How well do first-principles methods describe DyBr3 (R-3)?

Formation energy
- experiment: -834 kJ/mol, or -2.161 eV/atom (formation enthalpy, powder, 298.15 K, solution calorimetry in HCl)
- experiment: -209 kcal/mol, or -2.27 eV/atom (formation enthalpy, 298 K)
- experiment: -836.2 kJ/mol, or -2.167 eV/atom (formation enthalpy, 298 K)
- experiment: -831 kJ/mol, or -2.15 eV/atom (formation enthalpy)
- calculated, DFT-PBE: -1.916 eV/atom

Density
- experiment: 4.78 g/cm³ (FeCl3 type)
- calculated, DFT-PBE: 4.03 g/cm³